First-principles data

GGA-PBEsol run on cubic chromium monosilicide (CrSi) (P2_13) finished: mean atomic volume = 11.8 Å³/atom [experiment: volume = 12.33 Å³/atom (diffraction)]
r2SCAN+rVV10 run on pyrite-type HAlO2, P dopant on an O site (PO), sublattice concentration 1/16 (remark: doubtful: it includes the strain energy of another functional's geometry) finished: ΔE_sub = 9.19 eV
GGA-PBE run on orthorhombic platinum digermanide (PtGe2) (Pnnm), (010) surface plane, slab thickness = 15.5 Å finished: theoretical energy band gap = 0.00 eV [experiment: bulk PtGe2 (Pnnm): band gap = 0 eV (metallic, no gap)]
GGA-PBE run on orthorhombic TaNbO5 (Pmm2), Mo dopant on a Ta site (MoTa) (5-fold site), sublattice concentration 1/4 (remark: doubtful) finished: total spin magnetic moment of the cell = 0.332 μ_B, maximum atom-resolved spin moment = 0.117 μ_B
SevenNet-l3i5+D3(BJ) (machine-learned potential) run on trigonal MoSSe (P3m1), neutral S vacancy defect (VS) (site 4 of 4), pure-element reservoirs, 36-atom supercell finished: defect formation energy = 3.16 eV
GGA-PBEsol run on (100)-oriented monoclinic HfZr2Ti3N6 surface (C2/m), slab thickness = 14.0 Å finished: D(E) averaged from about 0.2 eV below to about 0.2 eV above EF = 0.435 states/eV per atom
rSCAN run on LaScTaNbO8 (I-4) finished: heat of formation = -3.39 eV per atom
GGA-PBE run on hexagonal ferrous selenide (FeSe) (P6_3mc), (10-10) surface plane, slab thickness = 6.8 Å (remark: not the ground state) finished: magnetic moment = 0.85 μB/atom
LAK run on (001)-oriented tetragonal YInN2 surface (I4_1/amd), slab thickness = 4.6 Å (remark: doubtful: it includes the strain energy of another functional's geometry) finished: specific surface energy = 0.90 J m-2
RPBE run on tetragonal BaCaTi2O6 (P4mm), neutral Ti vacancy defect (VTi) (5-fold site), 30-atom supercell (remark: doubtful: the moment doesn't fit the electron count, so bands are partly filled on this k-mesh) finished: total spin magnetic moment of the cell = 3.838 μ_B, maximum atom-resolved spin moment = 0.868 μ_B
PET-OMat-S (machine-learned potential) run on monoclinic HfZrSe2Te2 (P2/m), neutral Hf vacancy defect (VHf), pure-element reservoirs, 24-atom supercell (remark: doubtful: it includes the strain energy of another functional's geometry) finished: defect formation energy = 4.77 eV
r2SCAN+rVV10 run on SnPbO2, two-dimensional crystal finished: VBM depth below vacuum = 4.91 eV
PET-MAD-S 1.6 (machine-learned potential) run on (010)-oriented orthorhombic HfZrN surface (Cmmm), slab thickness = 11.5 Å finished: specific surface energy = 2.33 J m-2
GGA-PBE run on trigonal Cd2HgS2Se (P3m1), neutral Cd vacancy defect (VCd) (next to 1 S and 3 Se), 24-atom supercell (remark: doubtful: the moment doesn't fit the electron count, so bands are partly filled on this k-mesh) finished: total spin magnetic moment of the cell = 0.761 μ_B, maximum atom-resolved spin moment = 0.063 μ_B
GGA-PBE run on tetragonal dinickel boride (Ni2B) (I4/mcm), (101) surface plane, slab thickness = 4.8 Å finished: work function φ = 4.96 eV
DFT-LDA run on monoclinic Zn5SSe2Te2 (Cm) (remark: doubtful) finished: hole eff. mass (directional harmonic avg.) = 0.174 m₀